First-principles data

r²SCAN predicts that orthorhombic MnFe3Al2 intermetallic (Cmmm) has a slope of ln(magnetic moment) vs. ln(volume) of 0.95 and a bulk modulus B of 127 GPa.

r²SCAN predicts that orthorhombic HfPdSb (hafnium palladium antimonide) (Pnma) has a Vzz at the Hf nucleus of -14.5 ×10²¹ V/m², a ηQ(Hf) of 0.39, a size of the Hf NMR quadrupolar coupling CQ of 1180 MHz, a highest Hf NQR frequency of 249 MHz, a Vzz at the Pd nucleus of -2.43 ×10²¹ V/m² and a ηQ(Pd) of 0.20.

r²SCAN predicts that CaWO4 (I41/a) has a pressure coefficient of the band gap dE_g/dP of -7.8 meV/GPa, a calculated derivative of the band gap with respect to ln V of 0.65 eV, a calculated slope of the minimum direct gap vs. ln(V/V0) of 0.65 eV and a bulk modulus B of 84.2 GPa. Experimentally, it has a pressure slope of the gap of -2.1 meV/GPa (scheelite, direct gap) and a bulk modulus of 74 GPa (scheelite, powder, ADXRD in diamond-anvil cell).

r²SCAN+rVV10 gives monoclinic BaAg2SiSe3S (Cm) a me* at 6° from a of 0.30 mₑ and an effective mass of electrons in the plane perpendicular to that direction of 0.18 mₑ.

r²SCAN gives orthorhombic V5Sn intermetallic (Cmmm) a D(EF) with spin-orbit interaction of 0.92 per eV per atom.

r²SCAN predicts that tetragonal Zr5PtZn4 intermetallic (P4/mmm) has a ΔHf of -0.45 eV/atom.

r²SCAN predicts that rhombohedral Sc4Ir2PdGa intermetallic (R-3m) has a mean atomic volume of 17.4 A^3/atom.

r²SCAN gives bcc magnesium metal a smallest magnesium–magnesium separation d_min of 3.08 Å.